DFT results

lead strontium tantalum oxide (Pb3SrTa2O9) in P-3m1 by HSE06 hybrid DFT => atomic volume 15.7 Å³ per atom
alpha-tungsten hexachloride, at a pressure of 3 GPa by r2SCAN+D3(BJ) => atomic volume 22.1 Å³ per atom [experimental value: WCl6 (R-3) at ambient pressure: volume = 25.50 Å³/atom (diffraction)]
intermetallic Mn4CoPtNi4 in P4/m by r2SCAN+rVV10 (remark: not the ground state; doubtful: it relaxed to a cell whose proportions differ from the given one's by over 8%) => atomic volume 12.4 Å³ per atom
Ge3Cl2Br4 in P-3m1 by r2SCAN+rVV10 => atomic volume 27.8 Å³ per atom